Calculations on Hf1 Te2 (P-3m1, no. 164) with SCAN yield an average DOS within approximately ±0.2 eV of the Fermi level of 0.247 states/eV per atom and an average Fermi velocity of 4.923 10⁵ m/s.

Calculations on Mo1 Si1 Ti1 (P-62m, no. 189) (on the lattice of TiCoSi) with RPBE yield an average DOS within approximately ±0.2 eV of the Fermi level of 0.960 states/eV per atom.

Calculations on a sheet of YCI (+4.5% uniaxial strain in its plane, at right angles to a shortest lattice vector) with r2SCAN yield an average DOS within approximately ±0.2 eV of the Fermi level of 0.320 states/eV per atom.

With r2SCAN, we obtain for Ge2 Hf3 (P4/mbm, no. 127) (-3% biaxial strain in the (110) plane) an average DOS within approximately ±0.2 eV of the Fermi level of 0.601 states/eV per atom, a strain energy of 29.45 meV atom⁻¹ and an average in-plane normal stress (+ tensile, − compressive) of -8.612 GPa.

Calculations on Mo1 Nb1 S4 (P-6m2, no. 187) (+4.5% biaxial strain in the (0001) plane, other dimensions held) with PBE+D3(BJ) yield an average DOS within approximately ±0.2 eV of the Fermi level of 0.493 states/eV per atom, a strain energy of 55.48 meV atom⁻¹ and an average in-plane normal stress (+ tensile, − compressive) of 9.935 GPa.

With PBE, we obtain for F3 Hg1 Sr1 (R3c, no. 161) an average DOS within approximately ±0.2 eV of the Fermi level of 0.355 states/eV per atom.

In experiments on unstrained Bi2 Ca1 Mn1 (P4/nmm), the ordered moment is 3.68 μB (single crystal, for Mn, 50 K, single-crystal neutron diffraction). With LDA, we obtain for Bi2 Ca1 Mn1 (P4/nmm, no. 129) (+3.6% biaxial strain in the (100) plane) an average DOS within approximately ±0.2 eV of the Fermi level of 0.299 states/eV per atom and a largest local magnetic moment (spin contribution) of 4.189 μ_B.

Calculations on cubic perovskite BaRuO3 (Pm-3m) (at 6 GPa) with optB86b-vdW yield an average DOS within approximately ±0.2 eV of the Fermi level of 0.691 states/eV per atom, a near-E_F spin polarization of 1.20 % and a largest local magnetic moment (spin contribution) of 0.731 μ_B.

Calculations on Cd3 Se2 Te1 (P-3m1, no. 164) with WC yield an average DOS within approximately ±0.2 eV of the Fermi level of 0.214 states/eV per atom.

Calculations on Ag5 In1 Sb1 Sn1 (Pmm2, no. 25) (-1.5% biaxial strain in the (001) plane) with PBE yield an average DOS within approximately ±0.2 eV of the Fermi level of 0.319 states/eV per atom.

With PBE, we obtain for Au1 Bi1 O1 Se1 (R3m, no. 160) an average DOS within approximately ±0.2 eV of the Fermi level of 0.212 states/eV per atom and an average Fermi velocity of 3.426 10⁵ m/s.

With optB86b-vdW, we obtain for Ge1 Si1 Ta1 Zr1 (Pmm2, no. 25) an average DOS within approximately ±0.2 eV of the Fermi level of 0.438 states/eV per atom.

With PBEsol, we obtain for FeNiB2 (Amm2) (+2% uniaxial strain along [010]) an average DOS within approximately ±0.2 eV of the Fermi level of 0.442 states/eV per atom, an average Fermi velocity of 3.104 10⁵ m/s, a near-E_F spin polarization of 5.40 %, a largest local magnetic moment (spin contribution) of 0.992 μ_B, a strain energy of 2.270 meV atom⁻¹ and a uniaxial normal stress (compression negative) of 4.675 GPa.

With PW91, we obtain for Co2 Ni1 Ru3 (P-3m1, no. 164) (on the lattice of Fe3Co2Ni) an average DOS within approximately ±0.2 eV of the Fermi level of 1.237 states/eV per atom, a near-E_F spin polarization of -4.75 % and a largest local magnetic moment (spin contribution) of 0.899 μ_B.

With r2SCAN+rVV10, we obtain for Al2 Ni3 Ti3 (Pm, no. 6) (+2% biaxial strain in the (001) plane) an average DOS within approximately ±0.2 eV of the Fermi level of 0.894 states/eV per atom.

Calculations on W (Fm-3m, no. 225) with PW91 yield an average DOS within approximately ±0.2 eV of the Fermi level of 1.305 states/eV per atom and an average Fermi velocity of 4.734 10⁵ m/s.

Calculations on Al6 Cu1 Ir1 (P-6m2, no. 187) (at 2.5 GPa) with revTPSS yield an average DOS within approximately ±0.2 eV of the Fermi level of 0.314 states/eV per atom.

Calculations on C1 In2 K1 Sb1 (P4mm, no. 99) (+1.5% biaxial strain in the (001) plane) with r2SCAN (remark: doubtful) yield an average DOS within approximately ±0.2 eV of the Fermi level of 0.295 states/eV per atom and a strain energy of 2.312 meV atom⁻¹.

Calculations on Ag1 Co1 Cu1 Sn1 (Pmm2, no. 25) (+4.5% shear strain between [010] and [100]) with PBE yield an average DOS within approximately ±0.2 eV of the Fermi level of 0.476 states/eV per atom.

With LAK, we obtain for Co3Sn3Si (Cm) an average DOS within approximately ±0.2 eV of the Fermi level of 0.492 states/eV per atom.

With r2SCAN, we obtain for Fe2 Ni1 Pt1 (Pmm2, no. 25) (-1% biaxial strain in the (010) plane) an average DOS within approximately ±0.2 eV of the Fermi level of 0.777 states/eV per atom, an average Fermi velocity of 3.338 10⁵ m/s, a near-E_F spin polarization of -64.68 % and a largest local magnetic moment (spin contribution) of 3.013 μ_B.

Calculations on Al1 Si2 Y2 (Immm, no. 71) with r2SCAN yield an average DOS within approximately ±0.2 eV of the Fermi level of 0.442 states/eV per atom.

With vdW-DF-C09, we obtain for K1 La1 Nb1 O6 Zr1 (F-43m, no. 216) (at 2.5 GPa) an average DOS within approximately ±0.2 eV of the Fermi level of 0.242 states/eV per atom.

Calculations on MnP-type NiGe (+0.8% biaxial strain in the (001) plane) with PBE yield an average DOS within approximately ±0.2 eV of the Fermi level of 0.284 states/eV per atom, a strain energy of 1.080 meV atom⁻¹ and an average in-plane normal stress (+ tensile, − compressive) of 1.737 GPa.